Compound  Space group  Functional  Remark  V/N [A^3/atom]  experiment
Ir4PtCu  #38  HSE06 hybrid DFT  -  13.9  -
Al4Te3S  Pm-3m  r2SCAN meta-GGA  -  23.2  -
Al6PAs2Sb3  Cm  HSE06 hybrid DFT  -  25.5  -
ordered In0.2Al0.6Ga0.2P0.6As0.4  #8  PET-MAD-S 1.6 (machine-learned potential)  -  22.4  -
Pt4PdAu  #123  DFT (PBEsol)  -  15.2  -
AgGaSeS  #7  SevenNet-0 (machine-learned potential)  -  24.0  -
Mn3IrRhSe8  #8  r2SCAN meta-GGA  not the ground state  21.9  -
Ag6GeSO8  #141  DFT (PBEsol)  -  13.5  volume 14.42 Å³/atom (diffraction)
ordered CaMg5Al0.5InGa0.5  #5  HISS  -  23.7  -
Y2RuCo  #225  DFT (PBEsol)  -  18.4  -
BeZnS2  #31  r2SCAN meta-GGA  -  16.8  -
AsSBr  #11  rVV10  -  25.9  -
zinc blende indium antimonide  #216  MACE-MPA-0 (machine-learned potential)  -  36.1  volume 33.98 Å³/atom (diffraction)
Ni5O8  C2/m  HSE06 hybrid DFT  not the ground state  9.4  -
CaPtZnAl2  #107  r2SCAN meta-GGA  -  19.0  -
Cs2FeF6  #164  r2SCAN meta-GGA  -  18.1  -